DFT results

Within GGA-PBE, In₃GaSbP₃ (R3m, rhombohedral) ((0001)-plane biaxial strain: -0.5%) (remark: without LO-TO splitting) is found to have a top optical phonon of 297 cm⁻¹.

Within GGA-PBE, ordered Sn₀.₅Ge₀.₅Pb₃ (P4̄2m, tetragonal) (remark: without LO-TO splitting) is found to have a top optical phonon of 155 cm⁻¹.

Within GGA-PBEsol, InGaPAs (R3m, rhombohedral) ((0001)-plane biaxial strain: +1%) (remark: without LO-TO splitting) is found to have a top optical phonon of 313 cm⁻¹.

Within MACE-MPA-0 (machine-learned potential), Au₆InSn (P4/mmm, tetragonal) (remark: without LO-TO splitting) is found to have a top optical phonon of 115 cm⁻¹.

Within GGA-PBEsol, In₂NP (Pmc2₁, orthorhombic) (uniaxial [100] strain of +2%, laterally clamped) (remark: without LO-TO splitting) is found to have a top optical phonon of 503 cm⁻¹.

RuNiAl₂ (P4/mmm, tetragonal) (shear strain of +4.5% between the [100] and [001] directions) was studied in GGA-PBE (remark: without LO-TO splitting), where its top optical phonon equals 377 cm⁻¹.

Within SevenNet-l3i5 (machine-learned potential), GdAgPb (P6₃/mmc, hexagonal) (remark: without LO-TO splitting) is found to have a top optical phonon of 141 cm⁻¹.

Within LDA, geikielite (MgTiO3) (R-3) (remark: without LO-TO splitting) is found to have a top optical phonon of 718 cm⁻¹. In experiments on MgTiO3 (R-3), the highest zone-centre phonon is 714 cm⁻¹ (powder, 293 K, Raman spectroscopy).

Within MACE-MPA-0 (machine-learned potential), B1 ZrN ((001)-plane biaxial strain: -3%) (remark: without LO-TO splitting) is found to have a top optical phonon of 486 cm⁻¹.

WMoS₂Se₂ (P6̄m2, hexagonal) was studied in GFN1-xTB (tight binding) (remark: without LO-TO splitting), where its top optical phonon equals 436 cm⁻¹.

Within MACE-MPA-0 (machine-learned potential), CoCu (I4₁/amd, tetragonal) (remark: without LO-TO splitting) is found to have a top optical phonon of 230 cm⁻¹.

A 2D slab of AlSb was studied in GGA-PBEsol (remark: without LO-TO splitting), where its top optical phonon equals 340 cm⁻¹.

Within SevenNet-0 (machine-learned potential), Ba₃ZrOsO₇ (I4mm, tetragonal) (remark: without LO-TO splitting) is found to have a top optical phonon of 623 cm⁻¹.

Ni₂TeO₆ (P4₂/mnm, tetragonal) was studied in MACE-MPA-0 (machine-learned potential) (remark: without LO-TO splitting), where its top optical phonon equals 639 cm⁻¹.

Within MACE-MPA-0 (machine-learned potential), CoV2 (Fm-3m) (remark: without LO-TO splitting) is found to have a top optical phonon of 162 cm⁻¹.

2H-WSe2 (P63/mmc) (at 6 GPa) was studied in PBE+D3(BJ) (remark: without LO-TO splitting), where its top optical phonon equals 317 cm⁻¹. Experimentally, WSe2 (P63/mmc) at ambient pressure has a highest zone-centre phonon of 310 cm⁻¹ (resonant Raman scattering).